DFT results

Task: estimate the r²SCAN result for Ag2F6RbRh (R-3, no. 148) ((11-20) plane strained biaxially by -0.8%).
Answer: volume 16.4 Å³ per atom

Task: estimate the r²SCAN0 result for CoMgMn3O8 (P63mc, no. 186) (remark: not the ground state).
Answer: magnetic moment 0.92 μB per atom

Task: estimate the PBEsol result for Al2InNP2 (I-4m2, no. 119).
Answer: hole mass (harmonic mean over directions) 0.185 m_e, shear modulus (Hill average) 44.00 GPa, Young's modulus (Hill average) 114.8 GPa, elastic constant C11 177.1 GPa and elastic constant C12 68.96 GPa

Task: estimate the r²SCAN+D3(BJ)-ATM result for Ga2IrSc (Cmcm, no. 63) (uniaxially strained by +3% along [010]).
Answer: volume 16.7 Å³ per atom

Measurements on unstrained BiVO4 (dreyerite, I41/amd) find a density of 6.25 g/cm³ (X-ray). Measurements on unstrained BiVO4 (I41/amd) find a = 7.303, c = 6.584 Å (diffraction).
Q: What does HSE06 give for tetragonal zircon bismuth vanadium tetraoxide (I41/amd, no. 141) (uniaxially strained by -0.8% along [100])?
A: The lattice constant c is 6.424 Å, the density is 6.311 g/cm³, the mean distance to the nearest neighbour is 1.813 Å, the shortest distance from V to its first shell of neighbours is 1.700 Å, the longest distance from V to its first shell of neighbours is 1.701 Å and the mean transverse strain is 0.167 %.

Task: estimate the r²SCAN result for AlNbO4 (aluminum orthoniobate) (P2/c, no. 13) (remark: without LO-TO splitting).
Answer: highest zone-center phonon 849 cm⁻¹

Task: estimate the r²SCAN result for AlBaCdPt2 (I-4m2, no. 119).
Answer: lowest optical phonon at the zone centre (negative if imaginary) 62.16 cm⁻¹

Q: What does HSE06 give for ordered Hg0.25Zn0.75S0.75Te0.25 (R3m, no. 160) (uniaxial [1-100] strain of +1.6%, laterally clamped)?
A: The energy relative to the unstrained cell is 1.810 meV/atom and the uniaxial stress, positive in tension is 1.525 GPa.